crystal  symmetry  system  method  remark  result  expt.
Ni4PtGe  P-6m2, no. 187  -  MACE-MPA-0 (machine-learned potential)  -  elastic constant C44 16.18 GPa; Poisson's ratio (Hill average) 0.418; longitudinal speed of sound in a polycrystal 4.573 km/s; transverse speed of sound in a polycrystal 1.719 km/s; elastic Debye temperature 250.6 K  -
SrAu2O4  I4_1/a, no. 88  -  r2SCAN  doubtful  hole mass (harmonic mean over directions) 3.322 m_e  -
rhombohedral BaTiO3  -  -  PBE  -  energy relative to the Amm2 structure -0.41 meV/atom  -
WMoS4  -  2D sheet, +0.8% uniaxial strain along a shortest lattice vector  PET-OMat-S+D3(BJ) (machine-learned potential)  -  lowest optical phonon at the zone centre (negative if imaginary) 145.6 cm⁻¹  -
PbSi2  I4/mmm  on the lattice of SnSi2  LDA  -  computed band gap 0.00 eV  -
Co2PtPd2Ni3  Pmm2, no. 25  +1.5% shear strain between [001] and [100]  PET-OMat-S (machine-learned potential)  -  energy relative to the unstrained cell 0.964 meV/atom; shear stress 1.617 GPa  -
Ta2O5  I4/mmm  at 10 GPa  PBEsol  -  volume 17.5 Å³/atom  Ta2O5 (Pmmm) at ambient pressure: volume 12.73 Å³/atom (diffraction)
TiNbSi2  Pmm2  -  PET-OMat-S (machine-learned potential)  -  volume 15.5 Å³/atom  -
PbSe  -  2D sheet, +4.8% biaxial strain in its plane  PBEsol  -  mean distance to the nearest neighbour 2.753 Å; height between the outermost atoms 2.827 Å; shortest distance from Pb to its first shell of neighbours 2.753 Å; longest distance from Pb to its first shell of neighbours 3.208 Å  -
L12 TiCo3  Pm-3m  at 8 GPa  PBEsol  doubtful  net moment 0.11 μB/atom  -
CuIn3As2Se2  P-4m2, no. 115  +1.5% uniaxial strain along [110]  PBEsol  -  computed band gap 0.00 eV  -
AuI  P4_2/ncm, no. 138  +4.5% biaxial strain in the (001) plane  PET-OMat-S+D3(BJ) (machine-learned potential)  -  energy relative to the unstrained cell 5.882 meV/atom; mean in-plane stress, positive in tension 0.587 GPa  -
TiMoS4  P-6m2  -  revTPSS  -  computed band gap 0.00 eV  -
La2ScInO6  P4/mmm, no. 123  -  PBEsol  -  density 6.537 g/cm³; mean distance to the nearest neighbour 2.191 Å; lattice constant a 4.080 Å; lattice constant c 8.143 Å; mean distance from the In site to its 6 nearest neighbours 2.052 Å  -
AlAs  -  -  HSE06@PBE  -  computed smallest direct gap 2.769 eV  smallest direct gap 3.02 eV (zincblende, 300 K, earlier measurement quoted from literature)
Sc5InN6  Cmmm, no. 65  -  r2SCAN  -  longest distance from In to its first shell of neighbours 2.340 Å  -
RbNbF3  Pm-3m, no. 221  at 16 GPa  rSCAN  -  density of states within about 0.2 eV of the Fermi level 0.956 states/eV per atom  -
Hf3ZrSe8  -  2D sheet, +6% uniaxial strain along a shortest lattice vector  r2SCAN  -  hole mass (harmonic mean over directions) 0.200 m_e  -
Ga2BP3  Imm2  -  r2SCAN  -  hole mass (harmonic mean over directions) 0.244 m_e  -
C14 ScFe2  P6_3/mmc, no. 194  +2% biaxial strain in the (0001) plane, other dimensions held  PBEsol  -  computed band gap 0.00 eV  -
rock-salt LaTe  Fm-3m, no. 225  -  SevenNet-l3i5 (machine-learned potential)  without LO-TO splitting  top optical phonon 117 cm-1  -
Rb2VFeF8  P2/c, no. 13  -  r2SCAN  -  net moment 0.25 μB/atom  -
cubic Heusler Mn3Ge  -  -  LDA (VWN)  doubtful  density of states within about 0.2 eV of the Fermi level 0.828 states/eV per atom; mean Fermi velocity 1.769 10⁵ m/s; spin polarisation near the Fermi level 84.62 %; largest spin moment on one atom 2.533 μB  Mn3Ge (hexagonal, P63/mmc): ordered moment 2 μB (for Mn, neutron diffraction)
Sb2FeAlO6  C2/m  -  WC  -  density of states within about 0.2 eV of the Fermi level 0.299 states/eV per atom; spin polarisation near the Fermi level -62.56 %  -